beta-tridymite SiO2 (P63/mmc) | r²SCAN | mean atomic volume 16.9 A^3/atom; vs observed: volume = 15.23 Å³/atom (diffraction)
tetragonal intermetallic Ir₅Ni₃ (No. 119) | MACE-MPA-0 (machine-learned potential) | mean atomic volume 13.3 A^3/atom
rhombohedral MgZnSeTe (No. 160) | HSE | mean atomic volume 27.9 A^3/atom
triclinic silver mercury indium selenide (AgHg₂InSe₄) (No. 1) | PET-MAD-S 1.6 (machine-learned potential) | mean atomic volume 28.8 A^3/atom
In3Ga4Sb6As (Cm) | r²SCAN | mean atomic volume 30.5 A^3/atom
monoclinic C₇H₄Cl₂O (No. 4) | rVV10 | mean atomic volume 12.1 A^3/atom; vs observed: volume = 12.56 Å³/atom (120 K, diffraction)
tetragonal intermetallic AgIn₆Sn (No. 123) | PET-MAD-S 1.6 (machine-learned potential) (remark: doubtful: it relaxed to a cell whose proportions differ from the given one's by over 8%) | mean atomic volume 24.6 A^3/atom
monoclinic Cu₂HgPbS₃Se (No. 9) | r²SCAN | mean atomic volume 23.0 A^3/atom
tetragonal ScSF (No. 129) | r²SCAN | mean atomic volume 13.7 A^3/atom
Cd4Sb2Se (I4/mmm) | WC | mean atomic volume 28.8 A^3/atom
trigonal titanium tantalum cadmium carbide (Ti₃TaCd₂C₂) (No. 156) | GGA-PBEsol | mean atomic volume 14.7 A^3/atom
Co3Pt4Cu5 (P3m1) | GGA-PBEsol | mean atomic volume 12.7 A^3/atom
hexagonal mercury telluride (HgTe) (No. 194), under an applied pressure of 0.5 GPa | HISS (remark: doubtful: it relaxed to a cell whose proportions differ from the given one's by over 8%) | mean atomic volume 35.1 A^3/atom; vs observed: HgTe (F-43m) at ambient pressure: volume = 33.50 Å³/atom (diffraction)
tetragonal Cu₂Sb₂O₂SSe (No. 99) | LDA | mean atomic volume 15.3 A^3/atom
tetragonal AgAlSiTe₄ (No. 82), under uniaxial strain of +1.6% in the [001] direction | HSE | mean atomic volume 31.2 A^3/atom
trigonal ordered Mg₀.₂₅Zn₀.₇₅Se (No. 156) | r2SCAN+D4 | mean atomic volume 23.4 A^3/atom
double perovskite tricalcium tungstate, under an applied pressure of 3 GPa | GGA-PBEsol | mean atomic volume 12.5 A^3/atom; vs observed: Ca3WO6 (P21/c) at ambient pressure: volume = 12.91 Å³/atom (diffraction)
orthorhombic Sr₂CuPAs (No. 36) | SevenNet-0 (machine-learned potential) | mean atomic volume 26.5 A^3/atom
hexagonal boron monoselenide (BSe) (No. 194) | r2SCAN+rVV10 | mean atomic volume 13.3 A^3/atom
triclinic C₁₄H₁₈Br₂At₂N₂ (No. 2), under uniaxial strain of +0.75% in the [100] direction | HSE | mean atomic volume 15.4 A^3/atom
trigonal Ga₃NAs₂ (No. 156) | GGA-PBEsol | mean atomic volume 18.8 A^3/atom
tetragonal intermetallic PdAu₆In (No. 139) | r2SCAN+D3(BJ)-ATM | mean atomic volume 17.4 A^3/atom
SnGe2STe2 (P-3m1), at 1 GPa | r²SCAN | mean atomic volume 25.4 A^3/atom
chalcopyrite CuBSe₂, -4.5% biaxial strain parallel to (001) | GGA-PBEsol | mean atomic volume 15.9 A^3/atom